DFT results

Formula & Space group & System & Method & Volume [Å³ per atom] & measured \\
\hline
Ag1 Ba1 La1 S3 & Cmcm & -1.5% uniaxial strain along [001] & vdW-DF-C09 & 25 & - \\
Bi5 Ga3 In2 & I-4m2 & +2.4% biaxial strain in the (100) plane & PBEsol & 35 & - \\
ZnCu2SnTe3Se & Cm & - & r²SCAN & 27 & - \\
Ag1 Mo1 Ta1 W1 & Pm & - & r²SCAN+rVV10 & 17 & - \\
Al1 Mg1 O4 Sc1 & R3m & - & MACE-MPA-0 (machine-learned potential) & 11 & - \\
Ga1 In1 Te3 & Cmc2$_{1}$ & +1.5% uniaxial strain along [100] & HSE06+D3(BJ) & 30 & - \\
Cs1 Ga1 S2 & R-3m & - & LDA & 23 & Cs1 Ga1 S2 (C2/c): volume = 30.83 Å³/atom (diffraction) \\
Ba4 Mg1 Se5 & R-3m & - & r²SCAN & 33 & - \\
Al4 As2 P1 Sb1 & R3m & +1% uniaxial strain along [0001] & LDA & 24 & - \\
Cd3 Mg2 S3 Se2 & R3m & - & r²SCAN & 26 & - \\
ScInS3 & P21/m & +0.75% uniaxial strain along [010] & HSE06+D3 & 25 & - \\
Lu4 S1 Se5 & Pm & - & PBEsol & 26 & - \\
SrPb2SiCl2 & C2/m & - & PET-MAD-S 1.6 (machine-learned potential) & 32 & - \\
As1 In1 Te1 Zn1 & R3m & - & PBEsol & 28 & - \\
I6 Sn1 Sr2 & C2/m & - & rVV10 & 44 & - \\
La1 N2 Ti1 & P4/mmm & - & LDA & 14 & - \\
As1 Ba2 In1 O6 & Fm-3m & - & PBEsol & 13 & - \\
Bi1 O5 V1 & C2/c & - & vdW-DF & 17 & - \\
Ca1 O4 Rb2 Th1 & P2/m & +1.2% biaxial strain in the (010) plane & MS1 & 19 & - \\
Al1 O1 Sc3 & Cmmm & - & r²SCAN+D3(BJ)-ATM & 17 & - \\
Zn3PdAg & C2/c & at 5 GPa & PBEsol & 14 & - \\
Ba1 Pb3 S5 Se1 Sr2 & Cm & - & HSE06 & 29 & - \\
MoAl2 & Pmmn & - & r²SCAN+rVV10 & 15 & - \\
Li3TaSe2Te2 & Cmm2 & -0.75% uniaxial strain along [010] & r²SCAN & 33 & - \\
Al1 In1 N2 & P3m1 & - & PBEsol & 13 & - \\
Cl4 Cs1 K1 Pd1 & Pmmm & +3% biaxial strain in the (001) plane & PET-MAD-S 1.6 (machine-learned potential) & 35 & - \\
chalcopyrite cadmium germanium arsenide & I-42d & -3% uniaxial strain along [110] & SCAN & 25 & - \\
Co1 Ni1 Pt2 & C2/m & - & r²SCAN & 13 & - \\
Cu2ZnSiS3Te & Cm & - & r²SCAN+rVV10 & 20 & - \\
Hg1 Se2 Te2 Zn3 & Cm & - & PBEsol+D3(BJ) & 26 & - \\
strontium nitride hydride (Sr$_{2}$NH) & P-3m1 & - & HISS+SOC & 20 & - \\
Au1 Cl1 Cs1 K1 & R3m & - & PBEsol & 38 & - \\